First-principles data

(001)-oriented Fe5Co6Ga surface (No. 71), 11.9 Å film by GGA-PBEsol -> DOS within ~0.2 eV of EF 0.672 states/eV per atom, spin polarization near the Fermi level -42.72 %, maximum spin magnetic moment on a single atom 2.894 μ_B
Mg2ScSn3, (100) film, about 9 Å thick ({110} on the underlying tetragonal axes), with In for the outermost Mg by r²SCAN-L -> DOS within ~0.2 eV of EF 0.531 states/eV per atom
Sc2AsS (R-3m), (10-10) surface, 10.8 Å film by GGA-PBEsol -> DOS within ~0.2 eV of EF 0.574 states/eV per atom
TiMnIrZn (F-43m), (110) surface, 6.3 Å film by r²SCAN+rVV10 (remark: doubtful) -> DOS within ~0.2 eV of EF 0.606 states/eV per atom, spin polarization near the Fermi level -24.81 %, maximum spin magnetic moment on a single atom 4.079 μ_B
NdCoAsO (P4/nmm) by HSE06 -> DOS within ~0.2 eV of EF 0.661 states/eV per atom, spin polarization near the Fermi level 83.09 %, maximum spin magnetic moment on a single atom 2.936 μ_B; vs measured: ordered moment 1.39 μB (tetragonal ZrCuSiAs type, for Nd, 0.3 K, powder neutron diffraction)
(100)-oriented YPd2Si2 surface (No. 139), 8.2 Å film by r²SCAN+SOC (remark: doubtful) -> DOS within ~0.2 eV of EF 0.538 states/eV per atom
(110)-oriented Ba5Mg surface (No. 123), 12.3 Å film by r²SCAN+D3(BJ) -> DOS within ~0.2 eV of EF 1.486 states/eV per atom
La2InGa (Fm-3m) by v2-sregTM -> DOS within ~0.2 eV of EF 0.541 states/eV per atom, mean Fermi speed 3.587 10⁵ m/s
ZrAu3 (Pmmn), (100) surface, 12.0 Å film by WC -> DOS within ~0.2 eV of EF 0.613 states/eV per atom
(001)-oriented ScTiNi surface (No. 62), 14.7 Å film by HSE06 -> DOS within ~0.2 eV of EF 0.529 states/eV per atom
SrNi2Ga2, (101) surface slab, about 12 Å thick (on the ordered crystal's own axes), with In for the outermost Ga by GGA-PBEsol (remark: doubtful) -> DOS within ~0.2 eV of EF 0.567 states/eV per atom
MgRhZn, (001) surface slab, about 14 Å thick (on the ordered crystal's own axes) by GGA-PBEsol -> DOS within ~0.2 eV of EF 0.475 states/eV per atom
Mg4CuGa (C2/c), (001) surface, 9.5 Å film by optB86b-vdW -> DOS within ~0.2 eV of EF 0.429 states/eV per atom
(110)-oriented W2Mo13 surface (No. 2), 8.4 Å film by r²SCAN+SOC (remark: doubtful: a label or description may not fit the structure that was computed) -> DOS within ~0.2 eV of EF 0.789 states/eV per atom
(11-20)-oriented Co2NiCu surface (No. 156), 6.2 Å film by r²SCAN -> DOS within ~0.2 eV of EF 0.767 states/eV per atom, spin polarization near the Fermi level -60.70 %, maximum spin magnetic moment on a single atom 2.134 μ_B
Sn (P63/mmc) by r²SCAN+D3(BJ) -> DOS within ~0.2 eV of EF 0.026 states/eV per atom